Computed values

HSE06@PBE run on fergusonite lanthanum orthoniobate, neutral interstitial niobium (Nb_i), supercell size: 24 atoms finished: theoretical largest eigenvalue gap in the neighborhood of the Fermi level = 3.389 eV, theoretical occupied-unoccupied gap = 0.948 eV, total spin moment per cell = 1 μB, largest atomic spin magnetic moment = 0.344 μB [expt.: LaNbO4 (C2/c): optical gap 4.35 eV (from a fit that allows for excitons, at an unstated temperature, by diffuse reflectance, on a powder)]
GGA-PBEsol run on cubic BaHfO6PbSr (space group F-43m) finished: frequency of the highest optical mode at Γ in the computed cell = 785.5 cm^-1
GGA-PBE run on CdZn (space group P-6m2), (11-20) surface, 5.8 Å film finished: ⟨d_NN⟩ = 2.705 angstrom, slab thickness between the outermost nuclei = 4.439 angstrom, smallest interatomic separation = 2.584 angstrom
HSE06 hybrid DFT run on orthorhombic ordered In0.5Ga0.5As(100) surface (space group Pmn21), 16.5 Å thick film finished: valence band maximum below the vacuum level = 5.26 eV
PBE0+D3(BJ) run on orthorhombic ordered Sn0.5Si0.5O2 (space group Cmmm) finished: theoretical largest eigenvalue gap in the neighborhood of the Fermi level = 4.784 eV, theoretical occupied-unoccupied gap = 4.784 eV
HSE06@PBE run on monoclinic ordered GaP0.25As0.25Sb0.5(010) surface (space group Cm), 10.3 Å thick film finished: E_vac − E_CBM = 3.91 eV
GGA-PBEsol run on triclinic ordered Mg0.5Cd0.25Hg0.25Te (space group P1) finished: theoretical largest eigenvalue gap in the neighborhood of the Fermi level = 0.952 eV, theoretical occupied-unoccupied gap = 0.952 eV
HSE06@PBE run on tetragonal AlBN2 (space group P-4m2) finished: theoretical largest eigenvalue gap in the neighborhood of the Fermi level = 4.438 eV, theoretical occupied-unoccupied gap = 4.438 eV
DFT-LDA run on hexagonal MoN2Ti (space group P-6m2) finished: volume per atom = 9.3 Å3/atom
GGA-PBE run on WC-type molybdenum mononitride(11-20) surface (space group P-6m2), 4.3 Å thick film finished: surface energy γ = 1.97 J m⁻²
HSE06@PBE run on wurtzite carborundum(10-10) surface, 5.4 Å slab, dangling bonds saturated with H finished: theoretical E_gap = 4.49 eV [expt.: bulk SiC (2H, P63mc): band gap 3.2 eV]
GGA-PBE run on MgRh, (110)-oriented film, thickness ≈ 11 Å, Ir substituted for the outermost Rh finished: work function φ = 4.40 eV